Computed values

B4 MgO, (11-20) face, slab thickness = 6.6 Å by r2SCAN+D4 → theoretical band gap 3.7 eV; vs lab value: bulk MgO (Fm-3m): band gap 7.7 eV (approximate)
GaPO4 in I-4 by PBE → theoretical band gap 4.6 eV; vs lab value: GaPO4 (P3121): band gap 7.1 eV